DFT results

At the hybrid DFT (HSE06) level, Ba2GaTaO6 (space group Cmcm) shows a calculated E_gap of 4.51 eV. According to r2SCAN+rVV10, LaBi6Se9Br3 (space group P-6, no. 174) (spin-paired calculation) has a heat of formation of -0.75 eV per atom. According to DFT (r2SCAN), LaYBrCl2 (space group C2/m, no. 12) has a volume of 30.8 A^3/atom. According to r2SCAN+rVV10, LiMg3S2Br3 (space group P3m1) has an exfoliation energy of 20.7 meV/Å^2. According to DFT (r2SCAN), RhPtCu2Zn4 (space group I4/mmm, no. 139) has a heat of formation of -0.33 eV per atom. According to DFT (r2SCAN), KBiF6 (space group P-31c, no. 163) has a heat of formation of -2.37 eV per atom. According to DFT (r2SCAN), Ce2Mg15Ni2 (space group Cmmm) has a density ρ of 2.96 g/cm³, a formation energy with respect to competing phases of 30 meV per atom, a cohesive energy of 2.32 eV per atom and an electronic density of states at the Fermi level N(EF) of 0.62 per eV per atom. According to r2SCAN+U, NaMn3O4 (space group I-4) has a density ρ of 4.19 g/cm³ and a formation energy with respect to competing phases of 133 meV per atom. In the lab, AgBiTe2 (P-3m1) shows a volume of 29.89 Å³/atom (diffraction). At the HSEsol level, AgBiTe2 (space group R-3m, no. 166) shows a volume of 28.3 A^3/atom. According to DFT (r2SCAN), V4IrGaC2 (space group P-6m2) has a volume of 11.5 A^3/atom. According to DFT (r2SCAN), KNaTa2O6 (space group R-3, no. 148) has a volume of 14.0 A^3/atom. According to r2SCAN+U, YCr4Ti3O12 (space group R-3, no. 148) has a volume of 10.4 A^3/atom. According to DFT (r2SCAN), NbNi2Be (space group R-3m) has a volume of 11.5 A^3/atom. According to DFT (r2SCAN), TmPdGe2 (space group Immm, no. 71) (remark: 4f levels left out) has a calculated E_gap of 0.00 eV. At the DFT-PBE level, Li13Si3 (space group P2/m, no. 10) shows a magnetic moment per atom of 0.00 μB/atom. According to DFT (r2SCAN), Nb5W2Re2Sn (space group R-3m, no. 166) has a heat of formation of -0.16 eV per atom. According to DFT (r2SCAN), Co3Ni4Sn (space group Fmmm, no. 69) has a calculated E_gap of 0.00 eV. At the r2SCAN+D4 level, BiCl3 (space group P2_1/c, no. 14) shows a sliding energy barrier of 4.48 meV/Å^2 and a sliding barrier ΔE_slide (larger value if there are two inequivalent gaps) of 4.48 meV/Å^2. According to DFT (r2SCAN), Ag3Fe5O9 (space group Cm, no. 8) has a density ρ of 6.00 g/cm³, a formation energy with respect to competing phases of 84 meV per atom and a cohesive energy of 4.58 eV per atom. At the r2SCAN+D4 level, AsPS2Br4 (space group P1, no. 1) shows a density ρ of 3.07 g/cm³ and a formation energy with respect to competing phases of 175 meV per atom. At the r2SCAN+rVV10 level, Rb4RaAs2 (space group I2_12_12_1, no. 24) shows a heat of formation of -0.59 eV per atom. According to DFT (r2SCAN), Eu(N3)F (space group P4/nmm, no. 129) (remark: the magnetic order is undecided) has a max. atomic moment of 6.72 μB, a magnetization of 1.18 T and an energy gain of the FM state over the most stable alternative spin configuration of 0.0 meV per magnetic atom. At the PBE force theorem level, Co3PdN (space group Pm-3m) (transition: Curie) shows a Curie–Weiss temperature from the magnetic force theorem of 971 K, a width of the magnon spectrum from force-theorem calculations of 382 meV and a spin-wave stiffness D from the magnetic force theorem of 435 meV Å². According to DFT-PBE, LuIr3Be2 (space group P6/mmm) has a density ρ of 14.81 g/cm³, a formation energy with respect to competing phases of 33 meV per atom, a cohesive energy of 6.24 eV per atom and an electronic density of states at the Fermi level N(EF) of 0.63 per eV per atom. At the DFT-PBE level, V2SnC MAX phase shows a heat of formation of -0.35 eV per atom. As measured, BiAsO4 (phase not stated) has a formation enthalpy of -795.21 kJ/mol (298.15 K). At the DFT (r2SCAN) level, BiAsO4 (space group C2/c, no. 15) shows a heat of formation of -1.29 eV per atom. According to DFT (r2SCAN), K4V2O7 (space group P1, no. 1) has a density ρ of 2.72 g/cm³ and a cohesive energy of 4.98 eV per atom. At the vdW-DF-cx level, LiPb2TcO5 (space group I4mm, no. 107) shows a density ρ of 7.17 g/cm³ and a formation energy with respect to competing phases of 79 meV per atom. At the hybrid DFT (HSE06) level, RbBeVO4 (space group F-43m) shows a calculated Eg (direct) of 5.12 eV. At the DFT (r2SCAN) level, FeMo(SO4)3 (space group R3, no. 146) shows a max. atomic moment of 3.91 μB, a magnetization of 0.10 T and an energy gain of the FM state over the most stable alternative spin configuration of -82 meV per magnetic atom. At the hybrid DFT (HSE06) level, CaBeO2 (space group I-42d, no. 122) shows a calculated E_gap of 6.74 eV. According to r2SCAN+rVV10, TlAl5Cr2O12 (space group R-3, no. 148) has a magnetic moment per atom of 0.00 μB/atom.